{"formula": "alpha-FeMoO4", "xc": "LDA", "remark": "doubtful: it includes the strain energy of another functional's geometry", "formation energy [eV/atom]": -2.07, "expt.": "formation enthalpy -1060 kJ/mol (298 K, Kubaschewski's thermochemical tables)"}
{"formula": "Ba3V2O8", "sg": "R-3m", "xc": "r2SCAN", "formation energy [eV/atom]": -3.18}
{"formula": "In4P2AsSb", "sg": "P3m1", "xc": "vdW-DF2", "remark": "doubtful: it includes the strain energy of another functional's geometry", "formation energy [eV/atom]": -0.09}
{"formula": "chalcopyrite AgAlSe2", "sg": "I-42d", "xc": "PET-MAD-S 1.6+D3(BJ) (machine-learned potential)", "formation energy [eV/atom]": -0.72}
{"formula": "SrPd2GaSi", "sg": "P4/nmm", "xc": "r2SCAN", "formation energy [eV/atom]": -0.77}
{"formula": "BaBiCuS3", "sg": "Cmcm", "xc": "r2SCAN", "formation energy [eV/atom]": -1.10}
{"formula": "TaNbC", "sg": "P3m1", "xc": "HSE06", "remark": "doubtful: it includes the strain energy of another functional's geometry", "formation energy [eV/atom]": -0.73}
{"formula": "NpIr2Si2", "sg": "P4/nmm", "xc": "PBEsol", "remark": "not the ground state", "formation energy [eV/atom]": -0.67}
{"formula": "La4RuIr", "sg": "Cmmm", "xc": "OFR2", "remark": "doubtful: it includes the strain energy of another functional's geometry", "formation energy [eV/atom]": -0.46}
{"formula": "Rh2Co4Pt", "sg": "R3m", "xc": "PET-OMat-S (machine-learned potential)", "formation energy [eV/atom]": 0.05}
{"formula": "Sr5N2Se2", "sg": "C2/m", "xc": "SG4", "formation energy [eV/atom]": -1.11}
{"formula": "Mg6Zn2Se5STe2", "sg": "Fmm2", "xc": "r2SCAN", "formation energy [eV/atom]": -1.23}
{"formula": "Fe4Co7Pt3", "sg": "P4mm", "xc": "AM05", "remark": "doubtful: it includes the strain energy of another functional's geometry", "formation energy [eV/atom]": -0.02}
{"formula": "Pt2AuPd5", "sg": "I4/mmm", "xc": "PET-OMAD-S (machine-learned potential)", "formation energy [eV/atom]": -0.03}
{"formula": "Ba5SrS5O", "sg": "Cm", "xc": "r2SCAN+D3(BJ)-ATM", "formation energy [eV/atom]": -2.50}
{"formula": "ScIrO4", "sg": "P21/c", "xc": "PBEsol", "formation energy [eV/atom]": -1.94}
{"formula": "X2 phase Y2SiO5", "xc": "MACE-MPA-0 (machine-learned potential)", "formation energy [eV/atom]": -3.52, "expt.": "formation enthalpy -2868 kJ/mol, or -3.716 eV/atom (high-temperature drop solution calorimetry)"}
{"formula": "Cu4Zr2TeS5", "sg": "Cm", "xc": "PBEsol", "formation energy [eV/atom]": -0.84}
{"formula": "Ni5Si", "sg": "Pmmn", "xc": "WC", "remark": "doubtful: it includes the strain energy of another functional's geometry", "formation energy [eV/atom]": -0.31}
{"formula": "ScOCl", "sg": "Pmmn", "case": "2D sheet, thickness 1 layer", "xc": "LDA", "remark": "doubtful: it includes the strain energy of another functional's geometry", "formation energy [eV/atom]": -3.26}
{"formula": "CsAcSSe", "sg": "R3m", "xc": "PBEsol", "formation energy [eV/atom]": -1.82}
{"formula": "CsRbTc2F12", "sg": "R-3m", "xc": "LDA", "remark": "doubtful: it includes the strain energy of another functional's geometry", "formation energy [eV/atom]": -2.52}
{"formula": "SnPtS2Se2", "sg": "C2/m", "xc": "PET-OMat-S+D3(BJ) (machine-learned potential)", "remark": "doubtful: it relaxed to a cell whose proportions differ from the given one's by over 8%", "formation energy [eV/atom]": -0.45}
{"formula": "Cd5ZnO6", "sg": "C2/m", "xc": "PBEsol+D3", "remark": "doubtful: it includes the strain energy of another functional's geometry", "formation energy [eV/atom]": -1.22}
{"formula": "NaBa3SrTa3O12", "sg": "R-3m", "xc": "MACE-MPA-0 (machine-learned potential)", "formation energy [eV/atom]": -3.03}
{"formula": "Ni6Co8AlRu", "sg": "I4/mmm", "xc": "SOGGA", "remark": "doubtful: it includes the strain energy of another functional's geometry", "formation energy [eV/atom]": -0.02}
{"formula": "Rh2In5", "sg": "C2/m", "xc": "HSE06", "remark": "doubtful: it includes the strain energy of another functional's geometry", "formation energy [eV/atom]": -0.44}
{"formula": "RaZnPF", "sg": "P4/nmm", "xc": "r2SCAN", "formation energy [eV/atom]": -2.02}
{"formula": "AgAlSTe", "sg": "Cc", "xc": "r2SCAN", "formation energy [eV/atom]": -0.65}
{"formula": "V4C3", "sg": "R-3m", "xc": "PET-OMat-S (machine-learned potential)", "formation energy [eV/atom]": -0.52}
{"formula": "YAgS2", "sg": "P2/m", "xc": "PBEsol", "formation energy [eV/atom]": -1.38}
{"formula": "InAl2Ga2P3As2", "sg": "Cm", "xc": "r2SCAN", "formation energy [eV/atom]": -0.54}